{"formula": "Pb2CaBr6", "sg": "No. 12", "xc": "DFT (LDA)", "remark": "doubtful: it includes the strain energy of another functional's geometry", "formation enthalpy [eV/atom]": -1.56}
{"formula": "ZrS2", "sg": "P21/m", "case": "(100) surface, 19.2 Å film", "xc": "DFT-r2SCAN", "specific surface energy [J/m2]": 0.24}
{"formula": "PdSe", "sg": "P42/mmc", "case": "As substituting for Se, 6.25% As", "xc": "DFT-PBEsol", "N(E) within ~0.4 eV of E_F [states/eV per atom]": 0.504}
{"formula": "tin arsenide", "sg": "No. 160", "case": "nanosheet, 3L", "xc": "HSEsol+SOC", "remark": "doubtful", "ionisation energy [eV]": 4.93}
{"formula": "GaHg2CuSe4", "sg": "No. 121", "case": "antimony replacing mercury, sublattice concentration 1/8", "xc": "DFT-r2SCAN", "a-axis lattice constant [Å]": 5.833, "unit cell dimension c [Å]": 12.21, "average distance from the dopant site to its 4 nearest neighbors [Å]": 2.808, "lattice volume change on a per-atom basis [%]": 1.938}
{"formula": "ordered In0.5Ga2.5S4", "sg": "No. 10", "xc": "rev-vdW-DF2", "calculated band-gap energy [eV]": 0.00}
{"formula": "MnMg2CaSe4", "sg": "No. 69", "case": "phosphorus replacing selenium (next to 1 Ca, 4 Mg and 1 Mn), sublattice concentration 1/16", "xc": "r²SCAN+rVV10", "ΔE_sub [eV]": 2.23}
{"formula": "Cu2Te2O5Cl2", "sg": "No. 81", "xc": "r²SCAN+D4", "remark": "not the ground state", "largest atomic spin magnetic moment [μB]": 0.659, "measured": "ordered moment 0.67 μB (single crystal, for Cu, 1.5 K, single-crystal neutron diffraction)"}
{"formula": "InCd3Ga2Zr10", "sg": "No. 42", "xc": "DFT-r2SCAN", "average distance between In and its 10 nearest neighbours [Å]": 3.078}
{"formula": "MnCr2WO8", "sg": "Cmmm", "case": "neutral Cr vacancy, 24-atom cell, from the pure elements", "xc": "AM05", "remark": "not the ground state; doubtful: it includes the strain energy of another functional's geometry", "ΔE_f [eV]": 4.57}
{"formula": "W3S5Te", "sg": "Cm", "xc": "rev-vdW-DF2", "average volume per atom [Å^3/atom]": 19.4}
{"formula": "AgCu2PS4", "sg": "Pmn21", "case": "Pd substituting for Cu, 1 in 8", "xc": "HISS", "remark": "doubtful", "calculated largest gap near E_F [eV]": 2.072}
{"formula": "Zr5S2", "sg": "P-1", "case": "neutral Zr vacancy (3-fold site), 28-atom cell", "xc": "GFN1-xTB (tight binding)", "N(E) within ~0.4 eV of E_F [states/eV per atom]": 3.046}
{"formula": "Cr2La2CSi2", "sg": "No. 139", "case": "(100)-oriented surface, thickness t = 4.0 Å", "xc": "DFT-PBEsol", "specific surface energy [J/m2]": 1.65}
{"formula": "Bi2SO6", "sg": "No. 15", "xc": "DFT-r2SCAN", "effective mass of electrons [m0]": 0.55}
{"formula": "Mo4W5Nb", "sg": "No. 123", "case": "(110)-oriented surface, thickness t = 8.9 Å", "xc": "DFT-r2SCAN", "specific surface energy [J/m2]": 3.21}
{"formula": "Bi2MnGeS6", "sg": "No. 146", "case": "neutral bismuth-site vacancy (site 1 of 2), supercell of 30 atoms", "xc": "HISS", "remark": "not the ground state; doubtful: the moment doesn't fit the electron count, so bands are partly filled on this k-mesh", "calculated E_LUMO − E_HOMO [eV]": 0.000, "net spin magnetisation per cell [μB]": 11.5, "largest atomic spin magnetic moment [μB]": 4.489}
{"formula": "Zn2Ti3N", "sg": "No. 213", "xc": "DFT-PBEsol", "average volume per atom [Å^3/atom]": 12.9}
{"formula": "Pt8PdAl2", "sg": "C2/m", "case": "(001) surface, 5.9 Å film", "xc": "DFT-HSE06", "N(E) within ~0.2 eV of E_F [states/eV per atom]": 0.459}
{"formula": "Sc4Ru3Co", "sg": "I4/mmm", "case": "neutral Sc vacancy, 32-atom cell", "xc": "DFT-r2SCAN", "average outward relaxation of the first-neighbor shell around the defect [Å]": -0.060, "maximum displacement of a host atom from its unrelaxed position [Å]": 0.121}
{"formula": "Ga2Fe2S5", "sg": "No. 164", "xc": "v2-sregTM", "remark": "not the ground state", "N(E) within ~0.2 eV of E_F [states/eV per atom]": 0.487, "spin polarization near E_F [%]": -63.74, "largest atomic spin magnetic moment [μB]": 3.427}
{"formula": "AuEuAs", "sg": "No. 194", "case": "(11-20)-oriented surface, thickness t = 4.4 Å", "xc": "DFT-HSE06", "remark": "doubtful", "calculated band-gap energy [eV]": 0.76, "measured": "bulk AuEuAs (P63/mmc): band gap 0 eV (metallic, no gap)"}
{"formula": "AlGa2Sr", "sg": "No. 62", "case": "(010)-oriented surface, thickness t = 10.4 Å", "xc": "DFT-r2SCAN", "⟨d_NN⟩ [Å]": 2.716, "z_max − z_min of the slab's atomic positions [Å]": 8.551, "separation of the closest pair of atoms [Å]": 2.467}
{"formula": "ZrTi2Ru3", "sg": "P4/mmm", "case": "(110) surface, 6.6 Å film", "xc": "DFT-PBEsol", "N(E) within ~0.2 eV of E_F [states/eV per atom]": 0.816}
{"formula": "ZnCu2PdY4", "sg": "No. 166", "case": "(11-20)-oriented surface, thickness t = 4.9 Å", "xc": "DFT-HSE06", "N(E) within ~0.2 eV of E_F [states/eV per atom]": 0.717}
{"formula": "Ag2SrTeS", "sg": "No. 63", "xc": "DFT-r2SCAN", "effective mass of electrons [m0]": 0.17}
{"formula": "AgNi2GaF8", "sg": "Cmmm", "case": "(100) surface, 10.0 Å film", "xc": "WC", "EA [eV]": 6.00}
{"formula": "Zn5MgSe2Te4", "sg": "No. 156", "case": "neutral selenium antisite on the tellurium site (site 4 of 4), 36-atom host supercell, chemical potentials taken from the elemental phases", "xc": "DFT-HSE06", "remark": "doubtful: it includes the strain energy of another functional's geometry", "ΔE_f [eV]": -0.51}
{"formula": "Al3In4PAs6", "sg": "No. 160", "case": "mercury replacing indium (site 1 of 4), sublattice concentration 1/12", "xc": "PET-OMat-S (machine-learned potential)", "ΔE_sub [eV]": 1.08}
{"formula": "Au5Pt", "sg": "No. 65", "xc": "HSE03", "N(E) within ~0.2 eV of E_F [states/eV per atom]": 0.249}
{"formula": "CsRb2In9", "sg": "I-4m2", "xc": "DFT-r2SCAN", "formation enthalpy [eV/atom]": -0.26}
{"formula": "PdPt5", "sg": "No. 123", "case": "(110)-oriented surface, thickness t = 7.8 Å", "xc": "MACE-MPA-0 (machine-learned potential)", "specific surface energy [J/m2]": 1.96}